crystal, space group, case, method, remark, theoretical bandgap energy [eV], observed
tetragonal YOCl, P4/nmm, -, r2SCAN, -, 5.62, -
RbCrI3, P21/c, -, r²SCAN+rVV10, -, 1.05, -
hexagonal CTi₂Tl₂, P6₃/mmc, -, r2SCAN, -, 0.00, -
tetragonal FeGe₄Mn₃U₂, P4/nmm, -, r2SCAN, -, 0.00, -
hexagonal AgErGe, P6̄2m, -, PBE, 4f levels left out, 0.00, "band gap 0 eV (metallic, no gap)"
Be4In3Al5S16, R-3m, -, DD-RSH-CAM with spin-orbit coupling, -, 2.76, -
β-iron monoboride, -, -, r2SCAN, -, 0.00, "band gap 0 eV (a metal, no gap)"
trigonal Ag₈F₆K₃, P3̄, NSP calculation, r2SCAN, -, 0.00, -